Computed values

At the r2SCAN meta-GGA level, AlGa3Ir4Y2 (No. 115) shows a L* value of 78, a CIE a* of 1, a CIE b* of -1 and a chroma (C*ab) of 2.

According to r2SCAN meta-GGA, Ga6PdCa2 (No. 164) has a nearest-neighbour Pd–Ga distance of 2.62 angstrom and a nearest-neighbour Ca–Ga distance of 3.11 angstrom.

According to HSE06 hybrid DFT, PtFr4O4 (No. 87) has a calculated band gap in one spin channel of 3.24 eV.

According to r2SCAN meta-GGA, Sn2Pd3RhLa2 (No. 156) has a volume of 21.9 Å3/atom.

According to r2SCAN meta-GGA, Rh3ZrMg2 (No. 164) has a ΔEf of -0.76 eV per atom.

When YB12 (Fm-3m) is measured, the density is 3.444 g/cm³ (UB12 type, powder, X-ray density). At the r2SCAN meta-GGA level, yttrium dodecaboride (YB12) (No. 225) shows a rigidity modulus of 212 GPa, a Young's modulus of 482 GPa, a Poisson coefficient of 0.14, a mass density of 3.46 g/cm³, a K of 223 GPa and a universal elastic anisotropy index of 0.22.

At the r2SCAN meta-GGA level, PtSi64 (No. 215) shows a mass density of 2.55 g/cm³.

At the r2SCAN meta-GGA level, MgGa12Al7 (R-3) shows an unscreened Drude ħω_p of 6.29 eV, a minimum unscreened plasma energy over polarizations of 6.19 eV, a lowest bulk plasmon energy of 14.15 eV, a plasmonic quality factor −ε1/ε2 at 633 nm of 1.8, a solar-weighted absorptance of an optically thick sample of 12 % and a daylight transmittance of a 10 nm film of 9 %.

According to r2SCAN+rVV10, Bi2Mg (No. 12) has an average Mg Bader charge of 1.48 e and an average Bi Bader charge of -0.74 e.

At the r2SCAN shifted to the HSE06 gap level, SrLiP (No. 194) shows a static refractive index n(0) of 2.62, an electronic part of the relative permittivity (εel) of 6.89, a refractive index at 589 nm of 3.03, a double refraction at long wavelengths of 0.216, a birefringence Δn at 589 nm of 0.503 and a photon energy hν at the 1 per micron onset of direct absorption of 2.21 eV.

When PbYb2 (Pnma) is measured, the formation enthalpy is -201 kJ/mol (300 K, direct synthesis calorimetry). At the r2SCAN meta-GGA level, PbYb2 (No. 194) shows a ΔEf of -0.64 eV per atom.

At the r2SCAN meta-GGA level, Ga2Th (No. 141) shows a per-atom electron population of the occupied Th(6d) states of 2.8, a DOS-weighted average of E − EF over occupied Th 6d states of -2.30 eV, a per-atom electron population of the occupied Th(5f) states of 0.4, a DOS-weighted average of E − EF over occupied Th 5f states of -1.82 eV, a per-atom electron population of the occupied Ga(4s) states of 0.9 and a DOS-weighted average of E − EF over occupied Ga 4s states of -7.37 eV.

At the r2SCAN+U+rVV10 shifted to the HSE06 gap level, FeN3H9F3 (No. 14) shows a photon energy hν at the 1 per micron onset of direct absorption of 4.66 eV, a calculated offset of the absorption onset above the band gap of 0.69 eV, a photon energy hν at the 10 per micron onset of direct absorption of 5.43 eV, a direct-transition absorption coefficient α(589 nm) of 0.00 per μm and a limiting efficiency of a 0.5-micrometre-thick solar cell based on the direct absorption spectrum of 0.0 %.

At the r2SCAN meta-GGA level, Ga7Y2 (No. 164) shows a ΔEf of -0.49 eV per atom.

According to r2SCAN meta-GGA, InScZnS4 (No. 74) has an electron effective mass along the b axis of 0.38 m_e, a me* along c of 0.62 m_e and an a-axis electron effective mass of 0.71 m_e.

According to r2SCAN+U, PuPb3O6 (No. 148) has a per-atom electron population of the occupied Pu(5f) states of 4.6, a barycentre of the filled part of the Pu 5f band referenced to the valence band edge Ev of -2.16 eV, a per-atom electron population of the occupied O(2p) states of 4.7 and a barycentre of the filled part of the O 2p band referenced to the valence band edge Ev of -2.57 eV.

At the r2SCAN meta-GGA level, TbZnB5O10 (P21/c) (remark: 4f levels left out) shows a calculated VBM–CBM gap of 6.00 eV.

At the r2SCAN meta-GGA level, CeRh2Sn (Amm2) shows a reflectance at 450 nm of 57 %, a reflectance at 550 nm of 57 %, a reflectance at 633 nm of 56 % and a reflectance at 650 nm of 56 %.

According to r2SCAN meta-GGA, AlZn4Ag4 (No. 139) has an average QTAIM atomic volume of Ag of 18.3 Å3, an average QTAIM atomic volume of Zn of 14.0 Å3 and an average QTAIM atomic volume of Al of 10.5 Å3.

According to r2SCAN meta-GGA, LaRhB2O6 (No. 148) has a rigidity modulus of 46.6 GPa, a Young's modulus of 128 GPa, a Poisson coefficient of 0.37, a mass density of 5.27 g/cm³, a K of 157 GPa and a universal elastic anisotropy index of 3.2.

At the r2SCAN+U level, Sr3Fe2Se6O18 (No. 167) shows a volume of 15.3 Å3/atom.

According to r2SCAN meta-GGA, Co5Ti (No. 65) has a real part of the dielectric function at 633 nm of 3.5 and a dielectric loss factor ε″ at 633 nm wavelength of 29.

According to r2SCAN+rVV10, C10H10N4O3 (C2) has a per-atom electron population of the occupied C(2p) states of 2.6, a barycentre of the filled part of the C 2p band referenced to the valence band edge Ev of -5.49 eV, a per-atom electron population of the occupied H(1s) states of 0.6, a barycentre of the filled part of the H 1s band referenced to the valence band edge Ev of -6.41 eV, a per-atom electron population of the occupied O(2p) states of 4.7 and a barycentre of the filled part of the O 2p band referenced to the valence band edge Ev of -4.85 eV.

At the r2SCAN+rVV10 level, Sr3K2Br8 (No. 12) shows a B/G ratio of 3.36, a longitudinal acoustic velocity of 2.54 km/s, a transverse elastic wave velocity vt of 1.17 km/s, a mean acoustic wave velocity of 1.32 km/s, a θD of 115 K and an amorphous limit of the lattice thermal conductivity of 0.23 W/mK.